Measurements on HfB2 (P6/mmm) find a Poisson's ratio of 0.12 (AlB2 type) and a Debye temperature of 550 K. With HSE06 hybrid DFT, we obtain for AlB2-type HfB2 (space group P6/mmm) a single-crystal elastic constant C33 of 480.8 GPa, a single-crystal elastic constant C44 of 278.4 GPa, a νH of 0.125, a vL (polycrystal) of 7.371 km/s, a transverse sound velocity vt of the polycrystalline aggregate of 4.827 km/s and an elastic Debye temperature θD of 734.1 K.
When ZnSe (F-43m) is measured, the formation enthalpy is -0.8447 eV/atom (298 K). With r2SCAN meta-GGA, we obtain for ZnSe (space group No. 136) a formation energy of -0.79 eV atom⁻¹.
With PET-OMat-S (machine-learned potential), we obtain for AlGaS2Te (space group No. 25) (2 + 2 superlattice) a formation energy of -0.73 eV atom⁻¹.
Calculations on Ga2AlBP3Sb (space group P3m1) (2 + 2 superlattice) with GGA-PBEsol yield a mean density of states in a window of roughly ±0.4 eV centred on EF of 0.186 states/eV per atom.
With HSE06 hybrid DFT, we obtain for BiNbO4 (space group Cmc21) a median optical excitation energy of 7.589 eV.
Calculations on ZrNbC (space group No. 156) (3 + 3 superlattice) with SCAN+rVV10 yield a theoretical bandgap of 0.00 eV.
With HISS, we obtain for δ′-NbN (space group P63/mmc) a mean density of states in a window of roughly ±0.4 eV centred on EF of 0.127 states/eV per atom.
With DFT-LDA, we obtain for MgAl2Se4 (space group No. 82) a theoretical bandgap of 2.50 eV.
Calculations on Ce2CuAgO2S2 (space group No. 11) (2 + 2 superlattice) with GGA-PBEsol (remark: doubtful: a label or description may not fit the structure that was computed) yield a mean separation ⟨d⟩ between copper and its 4 closest neighbors of 2.379 Å.
Calculations on a sheet of TaS2 (two layers, turned 180°, S over Ta) with LDA (VWN) yield a mean density of states in a window of roughly ±0.2 eV centred on EF of 0.791 states/eV per atom.
With DFT-LDA, we obtain for an ultrathin sheet of SnAt2 an E_vac − E_VBM of 5.55 eV.
With HSE06+BSE, we obtain for ZrSnSi2O8 (space group No. 13) (2 + 2 superlattice) a R(589 nm) of 12.03 % and a refractive index n (λ = 589 nm) of 2.062.
With TPSS, we obtain for TiPd2Al (space group No. 194) a theoretical bandgap of 0.00 eV.
Calculations on CsSnClBr2 (space group No. 38) with r2SCAN meta-GGA yield a hole effective mass (harmonic mean over directions) of 0.045 m_e.
With HSE06 hybrid DFT, we obtain for Cu2CdGeSe2S2 (space group P-42m) (2 + 2 superlattice) a theoretical density of 5.114 g/cc, an avg. NN distance rNN of 2.351 Å, a unit-cell parameter a of 5.651 Å, a length of lattice vector c of 10.86 Å, a mean separation ⟨d⟩ between selenium and its 4 closest neighbors of 2.475 Å and a mean separation ⟨d⟩ between sulfur and its 4 closest neighbors of 2.370 Å.
In experiments on YAlO3 (P63/mmc), the volume is 12.34 Å³/atom (diffraction). With HSE06 hybrid DFT, we obtain for cubic perovskite YAlO3 a volume of 9.9 Å³/atom.
With rMS-RPBEl, we obtain for InGa3PNAs2 (space group Pmm2) (1 + 1 superlattice) a mean density of states in a window of roughly ±0.4 eV centred on EF of 0.074 states/eV per atom.
Calculations on TaCoNiAl (space group F-43m) (1 + 1 superlattice) with GGA-PBEsol yield a bulk elastic modulus of 218 GPa.
Calculations on Hg2Mg4S2Te3Se (space group No. 8) with HSE06 hybrid DFT yield a formation energy of -0.90 eV atom⁻¹.
Calculations on Mn5Fe (space group No. 65) with r2SCAN meta-GGA (remark: doubtful) yield a bulk elastic modulus of 92 GPa.
Calculations on Cu3FeSe2S2 (space group Cmm2) (1 + 1 superlattice) with AM05 yield a mean density of states in a window of roughly ±0.4 eV centred on EF of 0.464 states/eV per atom, a spin polarization near EF of 58.03 % and a largest atomic spin magnetic moment of 2.477 μ_B.
With r2SCAN meta-GGA, we obtain for Pt2Pd2Ni2AlGa (space group Pmmm) (1 + 1 superlattice) a mean density of states in a window of roughly ±0.4 eV centred on EF of 0.605 states/eV per atom, a spin polarization near EF of -52.61 % and a largest atomic spin magnetic moment of 0.670 μ_B.
With MACE-MPA-0 (machine-learned potential), we obtain for YNi2Si2 (space group P4/nmm) a formation energy of -0.85 eV atom⁻¹.
Calculations on ordered AgSbTe0.5Se0.5 (space group No. 14) (2 + 2 superlattice) with MS-PBEl yield a mean density of states in a window of roughly ±0.4 eV centred on EF of 0.106 states/eV per atom.